Computed values

Q: What does BEEF-vdW give for intermetallic SrPd2Ag3 in P6/mmm (compare: mixture)?
A: The E_f (BEEF-vdW) is -0.345 eV per atom, the BEEF-vdW ensemble standard deviation of the formation energy is 0.088 eV per atom, the spread in the energy relative to the mixture of competing phases is 27 meV per atom and the proportion of ensemble members predicting it to be more stable than the competing-phase mixture is 61 %.

Task: estimate the BEEF-vdW result for NaTl-type LiZn (compare: elements).
Answer: E_f (BEEF-vdW) -0.218 eV per atom and BEEF-vdW ensemble standard deviation of the formation energy 0.073 eV per atom

Q: What does BEEF-vdW give for LiMg2Ga3 in Cmmm (compare: mixture)?
A: The E_f (BEEF-vdW) is -0.181 eV per atom, the BEEF-vdW ensemble standard deviation of the formation energy is 0.044 eV per atom, the spread in the energy relative to the mixture of competing phases is 33 meV per atom and the proportion of ensemble members predicting it to be more stable than the competing-phase mixture is 50 %.

Q: What does BEEF-vdW give for GeAsTe in P-3m1 (compare: mixture)?
A: The E_f (BEEF-vdW) is -0.037 eV per atom, the BEEF-vdW ensemble standard deviation of the formation energy is 0.037 eV per atom, the spread in the energy relative to the mixture of competing phases is 18 meV per atom and the proportion of ensemble members predicting it to be more stable than the competing-phase mixture is 6 %.

Q: What does BEEF-vdW give for CrB-type CaSi in Cmcm (compare: elements)?
A: The E_f (BEEF-vdW) is -0.523 eV per atom and the BEEF-vdW ensemble standard deviation of the formation energy is 0.093 eV per atom.
In the lab, it shows a formation enthalpy of -99.21 kJ/mol, or -0.5141 eV/atom (powder, 298 K, Knudsen effusion mass spectrometry and microbalance).

Q: What does BEEF-vdW give for the sodium barium nickel germanide NaBaNiGe in Cmcm (compare: mixture)?
A: The E_f (BEEF-vdW) is -0.341 eV per atom, the BEEF-vdW ensemble standard deviation of the formation energy is 0.062 eV per atom, the spread in the energy relative to the mixture of competing phases is 35 meV per atom and the proportion of ensemble members predicting it to be more stable than the competing-phase mixture is 12 %.

Q: What does BEEF-vdW give for intermetallic LaNi2Bi2 in P4/nmm (compare: mixture)?
A: The E_f (BEEF-vdW) is -0.372 eV per atom, the BEEF-vdW ensemble standard deviation of the formation energy is 0.153 eV per atom, the spread in the energy relative to the mixture of competing phases is 93 meV per atom and the proportion of ensemble members predicting it to be more stable than the competing-phase mixture is 35 %.

Q: What does BEEF-vdW give for intermetallic NaPd2In in I4/mmm (compare: elements)?
A: The E_f (BEEF-vdW) is -0.377 eV per atom and the BEEF-vdW ensemble standard deviation of the formation energy is 0.085 eV per atom.

Task: estimate the BEEF-vdW result for intermetallic BaZn in Pm-3m (compare: mixture).
Answer: E_f (BEEF-vdW) -0.262 eV per atom, BEEF-vdW ensemble standard deviation of the formation energy 0.126 eV per atom, spread in the energy relative to the mixture of competing phases 37 meV per atom and proportion of ensemble members predicting it to be more stable than the competing-phase mixture 87 %

Task: estimate the BEEF-vdW result for the barium iridium phosphide BaIr2P2 in I4/mmm (compare: structure).
Answer: E_f (BEEF-vdW) -0.848 eV per atom, BEEF-vdW ensemble standard deviation of the formation energy 0.067 eV per atom, standard deviation σ of ΔE vs. the lower-energy crystal structure in the trial report 25 meV per atom and ensemble fraction with E < E(lower structure reported in the trial) 27 %

Task: estimate the BEEF-vdW result for the calcium indium sulfide Ca2InS3 in I4/mmm (compare: mixture).
Answer: E_f (BEEF-vdW) -1.627 eV per atom, BEEF-vdW ensemble standard deviation of the formation energy 0.193 eV per atom, spread in the energy relative to the mixture of competing phases 13 meV per atom and proportion of ensemble members predicting it to be more stable than the competing-phase mixture 0.0 %

Q: What does BEEF-vdW give for Ca4NiCd in F-43m (compare: elements)?
A: The E_f (BEEF-vdW) is -0.182 eV per atom and the BEEF-vdW ensemble standard deviation of the formation energy is 0.117 eV per atom.

Task: estimate the BEEF-vdW result for SrBeSi in P-6m2 (compare: mixture).
Answer: E_f (BEEF-vdW) -0.254 eV per atom, BEEF-vdW ensemble standard deviation of the formation energy 0.125 eV per atom, spread in the energy relative to the mixture of competing phases 76 meV per atom and proportion of ensemble members predicting it to be more stable than the competing-phase mixture 23 %

Task: estimate the BEEF-vdW result for Hf4Sn3B4 in R3m (compare: mixture).
Answer: E_f (BEEF-vdW) -0.630 eV per atom, BEEF-vdW ensemble standard deviation of the formation energy 0.133 eV per atom, spread in the energy relative to the mixture of competing phases 35 meV per atom and proportion of ensemble members predicting it to be more stable than the competing-phase mixture 16 %

Q: What does BEEF-vdW give for LiCuSbO4 in P2/m (compare: mixture)?
A: The E_f (BEEF-vdW) is -1.286 eV per atom, the BEEF-vdW ensemble standard deviation of the formation energy is 0.166 eV per atom, the spread in the energy relative to the mixture of competing phases is 31 meV per atom and the proportion of ensemble members predicting it to be more stable than the competing-phase mixture is 2 %.

Task: estimate the BEEF-vdW result for ordered TiGe0.5Si1.5 in C2 (compare: mixture).
Answer: E_f (BEEF-vdW) -0.466 eV per atom, BEEF-vdW ensemble standard deviation of the formation energy 0.217 eV per atom, spread in the energy relative to the mixture of competing phases 55 meV per atom and proportion of ensemble members predicting it to be more stable than the competing-phase mixture 18 %